Simulation summary

According to HSE06 hybrid DFT, K2GeP2O8 in P-3 has a calculated minimum direct band gap of 6.53 eV.

At the HSE06 hybrid DFT level, β-Ga2Se3 in Cc shows a calculated minimum direct band gap of 2.11 eV. In experiments on it, the band gap is 2.28 eV (optical absorption edge).

At the HSE06 hybrid DFT level, InN in F-43m shows a calculated minimum direct band gap of 0.47 eV. In experiments on it, the band gap is 0.61 eV (zincblende, direct).

At the HSE06 hybrid DFT level, Nb3YO6 in P63/mcm shows a calculated minimum direct band gap of 2.01 eV.

At the r2SCAN+U level, BaCuO2 in P42/mmc shows a calculated minimum direct band gap of 0.96 eV.

According to HSE06 hybrid DFT, ScGa3O6 in P21/m has a calculated minimum direct band gap of 4.66 eV, a calculated E_g (with SOC) of 4.66 eV, a crystal density of 5.21 g/cm^3 and an energy above the lowest-energy combination of other phases of 6 meV per atom.

According to HSE06 hybrid DFT, CdSe2O5 in P21/c has a calculated minimum direct band gap of 5.01 eV and a calculated E_g (with SOC) of 4.82 eV.

At the r2SCAN meta-GGA level, VBa2As3 in Pnma shows a calculated minimum direct band gap of 0.71 eV.